DFT results

LaO3Sc (space group P3m1), pressurized to 1.5 GPa; r2SCAN meta-GGA; atomic volume: 13.7 Å^3/atom; vs experiment: LaO3Sc (Pnma) at ambient pressure: volume 13.31 Å³/atom (diffraction)
ordered PbZr0.5Hf0.5O3 (space group P4mm); HSE06 hybrid DFT; theoretical band-gap energy: 3.31 eV
BaSrHfZrO6 (space group Pmmm), +0.5% uniaxial strain along [001]; r2SCAN meta-GGA; E(ε) − E(0): 0.272 meV atom⁻¹; longitudinal stress in uniaxial tension (+) or compression (−): 1.217 GPa
SSe5TiZr2 (space group Cm), ε_[010] = +1%, uniaxial; PBE+D3(BJ); atomic volume: 22.8 Å^3/atom
lanarkite-type MoO5Pb2, ε_[010] = +1%, uniaxial; PET-OMat-S (machine-learned potential); E(ε) − E(0): 0.288 meV atom⁻¹; longitudinal stress in uniaxial tension (+) or compression (−): 0.494 GPa
CoNiPt (space group P3m1); DFT (PBE); net magnetization: 0.90 μB per atom
ZrSiC2 (space group P63mc); DFT (PBEsol); lattice constant a: 3.285 Å; c-axis lattice parameter: 11.23 Å; D_calc: 4.535 g cm⁻³; average nearest-neighbor distance ⟨dNN⟩: 1.971 Å; minimum distance from C to its nearest neighbors: 1.898 Å; distance from carbon to the furthest atom in its first coordination sphere: 2.111 Å
Ni3Pt5 (space group Cmm2), (100)-plane biaxial strain: +2%; DFT-LDA; mean density of states in a window of roughly ±0.2 eV centred on EF: 1.847 states/eV per atom; spin polarisation of the electronic states near the Fermi level: -44.29 %; maximum spin magnetic moment on a single atom: 0.754 μB
InGaSe2, sheet; HSE06@PBE (remark: doubtful); electron affinity χ: 3.85 eV
InSi (space group I-4m2), pressurized to 0.5 GPa; DFT (PBEsol); theoretical band-gap energy: 0.00 eV
Cd6S3SeTe2 (space group P3m1); PET-OMat-S (machine-learned potential); bulk modulus K: 44 GPa
LiCr2InF8 (space group I422); MACE-MPA-0 (machine-learned potential); frequency of the lowest Γ-point optical mode (negative values denote imaginary frequencies): -71.22 cm^-1
CIn2KSb (space group P4mm), (001)-plane biaxial strain: -1.5%; DFT (PBE) (remark: doubtful); mean density of states in a window of roughly ±0.2 eV centred on EF: 0.329 states/eV per atom
MnFePt3Ni3 (space group P-4m2), -3% biaxial strain in the (001) plane; DFT (PBE); mean density of states in a window of roughly ±0.2 eV centred on EF: 0.691 states/eV per atom; spin polarisation of the electronic states near the Fermi level: -25.78 %; maximum spin magnetic moment on a single atom: 3.569 μB; E(ε) − E(0): 22.54 meV atom⁻¹; average in-plane stress (tensile positive): -9.483 GPa
CdCl4Sn (space group C2/m); WC (remark: doubtful: it includes the strain energy of another functional's geometry); formation enthalpy: -1.04 eV per atom
Si4TiVZr2 (space group Pmm2), pressurized to 6 GPa; AM05; mean density of states in a window of roughly ±0.2 eV centred on EF: 0.497 states/eV per atom
HfSnSr2Te6 (space group P-3m1), pressurized to 3 GPa; DFT (PBE); lattice constant a: 7.659 Å; c-axis lattice parameter: 6.163 Å; D_calc: 6.566 g cm⁻³; average nearest-neighbor distance ⟨dNN⟩: 3.040 Å; mean distance d_avg of the 12 nearest atoms from the Sr site: 3.744 Å
HgS3Te3Zn5 (space group P3m1); PET-MAD-S 1.6 (machine-learned potential); bulk modulus K: 55 GPa
CoFeNiPt (space group Pmmm), under +5.4% shear between [001] and [010]; SCAN; net magnetization: 1.53 μB per atom; vs experiment: unstrained CoFeNiPt (alloy, Fm-3m): saturation moment per atom 1.452 μB (50 K, isothermal magnetization)
rutile MoO2 (space group P42/mnm), ε_[110] = -2%, uniaxial; MACE-MPA-0 (machine-learned potential); atomic volume: 12.1 Å^3/atom; vs experiment: unstrained MoO2 (P42/mnm): volume 11.02 Å³/atom (diffraction)
In2S4Zn (space group I-4); r2SCAN+rVV10; hole conductivity effective mass (directional harmonic mean): 0.479 m_e
CO4Si (space group Cmmm), pressurized to 2 GPa; PBE+D3(BJ); distance from silicon to the furthest atom in its first coordination sphere: 1.670 Å; ΔV/V: -2.783 %
AlGa2In3P6 (space group C2); PET-OMat-S (machine-learned potential); frequency of the lowest Γ-point optical mode (negative values denote imaginary frequencies): 73.08 cm^-1
AgBiO2 (space group R-3m); DFT (PBEsol) (remark: doubtful: the cell is unstable against strain in DFT); C11: 165.9 GPa; C12: 120.5 GPa; C13: 81.84 GPa; C33: 93.73 GPa; C44: -13.38 GPa